CaCd2PSb (No. 156) / MACE-MPA-0 (machine-learned potential) / volume: 26.2 Å³ per atom
YFeGe2O7 (No. 12) / PBE+U / lattice constant a: 10.84 Å / lattice constant b: 8.685 Å / lattice constant c: 6.729 Å / β of the conventional cell: 117.0 °
GeSi5N8 (No. 6), biaxially strained by -0.75% in the (001) plane / GFN1-xTB (tight binding) / hole mass (harmonic mean over directions): 1.859 m_e / energy relative to the unstrained cell: 1.316 meV/atom / mean in-plane stress, positive in tension: -2.444 GPa
CSi2O6 (No. 5) / PBEsol / volume: 10.3 Å³ per atom
SbNbCl4I4 (No. 44) / PBE+D3(BJ) / lattice constant a: 8.425 Å / lattice constant b: 8.997 Å / lattice constant c: 8.396 Å / density: 4.509 g/cm³ / mean distance to the nearest neighbour: 2.580 Å
WMoSe4 (No. 187), biaxially strained by +4.5% in the (0001) plane, cell otherwise fixed / GW (G₀W₀@PBE) (remark: doubtful: the result may have an error that comes from the set-up or the analysis) / theoretical band gap: 0.60 eV [measured: Mo0.5W0.5Se2 (monolayer, P63/mmc): optical gap = 1.63 eV (monolayer, 12 K, photoluminescence)]
Cd2TeSe (P-4m2), -4.5% biaxial strain in the (001) plane / bond-order (force field) / volume: 29.4 Å³ per atom
TaNbCN (R3m) / PBE / volume: 11.0 Å³ per atom